We ran GFN1-xTB (tight binding) on R8 elemental silicon in R-3 and found that its cell volume per atom is 19.9 Å3/atom. Measurements on Si (Fd-3m) find a volume of 20.02 Å³/atom (300 K, diffraction). When lithium metaniobate in P2_1/c is calculated with PET-MAD-S 1.6 (machine-learned potential), the cell volume per atom is 12.0 Å3/atom. In the lab, LiNbO3 (R3c) shows a volume of 10.62 Å³/atom (300 K, diffraction). When In2TeO in Ima2 (at 1 GPa) is calculated with SevenNet-0 (machine-learned potential), the cell volume per atom is 28.3 Å3/atom. We ran PBE+U on SrMn4O9 in Pmmn and found that its cell volume per atom is 11.7 Å3/atom. When K2NiF4-type Ba2ZrO4 is calculated with PW91, the cell volume per atom is 17.3 Å3/atom. When it is measured, the volume is 17.16 Å³/atom (diffraction). We ran GGA-PBE on SrTiPt2Ga2 in Imm2 (at 0.5 GPa) and found that its cell volume per atom is 19.9 Å3/atom. When cubic perovskite CsHgF3 in Pm-3m ((001) biaxial strain, ε = +2%) is calculated with PBE+D3(BJ), the cell volume per atom is 19.8 Å3/atom. Measurements on unstrained CsHgF3 (Pm-3m) find a volume of 19.09 Å³/atom (diffraction). We ran DFT-LDA on CoNiSi4 in R-3m (-1.5% uniaxial strain parallel to [0001]) and found that its cell volume per atom is 12.2 Å3/atom. When Ba2ZrNbO6 in P4/mmm is calculated with GGA-PBE, the cell volume per atom is 14.6 Å3/atom. When LuAgSSe in I4_1md is calculated with r²SCAN, the cell volume per atom is 22.3 Å3/atom. We ran r²SCAN on Cd4SeTe3 in P-4m2 and found that its cell volume per atom is 33.7 Å3/atom. When rock salt erbium monosulfide is calculated with PET-OMat-S (machine-learned potential) (remark: not the ground state), the cell volume per atom is 20.3 Å3/atom. Experiment gives it a volume of 20.15 Å³/atom (diffraction). When ZrNbW2N4 in Pmm2 (-0.5% biaxial strain in the (001) plane) is calculated with r²SCAN, the cell volume per atom is 10.6 Å3/atom. We ran rev-vdW-DF2 on CdGeO2 in P4mm and found that its cell volume per atom is 14.4 Å3/atom. When strontium metaplumbate in I4/mcm is calculated with r²SCAN, the cell volume per atom is 14.9 Å3/atom. As measured, SrPbO3 (Pnma) has a volume of 14.54 Å³/atom (diffraction). We ran GGA-PBEsol on Gd2GeSi in Amm2 ((001) biaxial strain, ε = +0.8%) and found that its cell volume per atom is 22.3 Å3/atom. We ran SevenNet-0 (machine-learned potential) on cubic disilver oxide in Pn-3m and found that its cell volume per atom is 18.9 Å3/atom. Measurements on it find a volume of 17.50 Å³/atom (diffraction). We ran LAK on diamond-cubic germanium in Fd-3m and found that its cell volume per atom is 24.3 Å3/atom. As measured, it has a volume of 22.63 Å³/atom (diffraction). We ran GFN1-xTB (tight binding) on WMoS2Se2 in P3m1 (remark: doubtful: it relaxed to a cell whose proportions differ from the given one's by over 8%) and found that its cell volume per atom is 18.1 Å3/atom. We ran DFT-LDA on FeIr2NbO8 in Imm2 and found that its cell volume per atom is 10.1 Å3/atom. We ran PBE+D3 on elemental tin in R-3m and found that its cell volume per atom is 29.5 Å3/atom. In the lab, Sn (I41/amd) shows a volume of 27.05 Å³/atom (diffraction). When CrTeO6 in P4mm is calculated with r2SCAN+rVV10, the cell volume per atom is 12.7 Å3/atom. When wurtzite zinc monoselenide (initial structure: wurtzite) is calculated with GGA-PBEsol, the cell volume per atom is 22.4 Å3/atom. Measurements on it find a volume of 22.39 Å³/atom (diffraction). We ran optB88-vdW on InGa3P3Sb in Pmm2 (-1.2% uniaxial strain parallel to [100]) and found that its cell volume per atom is 24.5 Å3/atom.